DFT results

Ba2RhPdSn4 [Amm2] was studied in r²SCAN, where its V/N equals 27 Å3/atom.
Within PBEsol, LaAg7O12 [Im-3] is found to have a V/N of 12 Å3/atom.
Within rev-vdW-DF2, Ni2CrSe4 [P-42m] is found to have a DOS within ~0.2 eV of E_F of 1.094 states/eV per atom.
Within r²SCAN, Li14P2N6O3 [P-3] (+2.4% biaxial strain in the (0001) plane) is found to have a unit-cell edge length a of 5.760 Å, a lattice constant c of 7.846 Å, a crystallographic density D_x of 2.144 g/cm³, an avg. NN distance r_NN of 1.865 Å, a shortest O–neighbor distance in the first coordination shell of 1.751 Å and a longest O bond length in the first coordination shell of 2.036 Å. When unstrained Li14P2N6O3 (P-3) is measured, a = 5.688, c = 8.085 Å (powder X-ray diffraction).